Simulation summary

Compound	Space group	System	experiment	Method	Remark	ΔH$_{f}$ [eV per atom]
Cs$_{2}$H$_{6}$MnTl	Fm$\bar{3}$m, no. 225	-	-	GGA-PBEsol	-	0.0
AgCu$_{2}$Pb	F$\bar{4}$3m, no. 216	-	-	PET-MAD-S 1.6 (machine-learned potential)	-	0.3
B2NP	P-6m2	-	-	rev-vdW-DF2	-	0.1
CSiSn$_{3}$	R3m, no. 160	-	-	GGA-PBE	-	0.5
stannite-type Cu$_{2}$FeSe$_{4}$Sn	-	-	formation enthalpy = -254 kJ/mol (298.15 K, calorimetry of direct synthesis from the elements)	GGA-PBEsol	not the ground state	-0.2
ordered AlSe$_{0.75}$S$_{0.25}$	P3m1, no. 156	-	-	PET-MAD-S 1.6+D3(BJ) (machine-learned potential)	-	-0.9
CNNbV	P3m1, no. 156	-	-	r²SCAN	-	-0.9
CrF$_{7}$Sb	P2$_{1}$/m, no. 11	-	-	PBE+U	-	-2.6
ordered Cd$_{0.5}$Zn$_{0.5}$S	P3m1, no. 156	P3m1 order with 12% unlike pairs	-	GGA-PBEsol	doubtful: it includes the strain energy of another functional's geometry	-0.7
AlEr$_{3}$N	Pm$\bar{3}$m, no. 221	-	-	GGA-PBEsol	-	-1.0
TaSbO5	I4mm	-	-	GGA-PBE	-	-1.9
AlCTa$_{2}$ MAX phase	-	-	-	r²SCAN	-	-0.6
Fe$_{6}$Ge$_{6}$Zr	P6/mmm, no. 191	spins ferromagnetic	-	DFT-LDA	doubtful: it includes the strain energy of another functional's geometry	-0.3
AlB5N3Sb3	C2	-	-	PET-MAD-S 1.6+D3(BJ) (machine-learned potential)	-	0.1
Bi2O2Te	I4/mmm	-	-	GGA-PBE	-	-0.8
PbSe$_{2}$Zn	P6$_{3}$mc, no. 186	-	-	WC	doubtful: it includes the strain energy of another functional's geometry	-0.4
As$_{4}$Sr$_{3}$	Fdd2, no. 43	-	-	GGA-PBE	-	-1.0
WTiSi4	Cmme	-	-	PET-OMAD-S (machine-learned potential)	-	-0.5
Sn5Ge5Si2	Cm	-	-	PBE+D3(BJ)	doubtful: it includes the strain energy of another functional's geometry	0.1
Ag$_{3}$Hf$_{3}$Sn$_{2}$	P4mm, no. 99	-	-	DFT-LDA	-	-0.2
Si$_{8}$TaTi$_{3}$	Pmm2, no. 25	-	-	MACE-MPA-0 (machine-learned potential)	-	-0.5
Ag$_{3}$Na$_{3}$P$_{2}$	Pmmm, no. 47	-	-	SevenNet-0 (machine-learned potential)	-	0.0
ordered Ba$_{0.5}$Sr$_{0.5}$In$_{2}$Sb$_{2}$	P$\bar{3}$m1, no. 164	-	-	RPBE	doubtful: it includes the strain energy of another functional's geometry	-0.5
CoFe$_{2}$Mn	Pmmm, no. 47	-	-	PET-OMat-S (machine-learned potential)	-	0.1
ordered Sn$_{0.25}$Si$_{0.25}$Ge$_{0.5}$	P3m1, no. 156	-	-	WC	doubtful: it includes the strain energy of another functional's geometry	0.1
CNVW	P3m1, no. 156	-	-	GGA-PBE	doubtful: it includes the strain energy of another functional's geometry	-0.6
CuRuTi$_{2}$	P4/mmm, no. 123	-	-	optB86b-vdW	doubtful: it includes the strain energy of another functional's geometry	-0.4
CaO$_{4}$Zn$_{3}$	I$\bar{4}$2m, no. 121	-	-	PBE+D4	doubtful: it includes the strain energy of another functional's geometry	-1.8
In3GaN4	R3m	-	-	PET-OMat-S (machine-learned potential)	-	0.0
Mn$_{3}$Si$_{2}$V$_{3}$	Pm, no. 6	-	-	GGA-PBE	doubtful: it includes the strain energy of another functional's geometry	-0.4
FeLiSi$_{2}$	Cmcm, no. 63	-	-	GGA-PBE	-	-0.1
ordered Mg$_{0.125}$Cd$_{0.875}$O	P3m1, no. 156	-	-	GGA-PBEsol	-	-1.2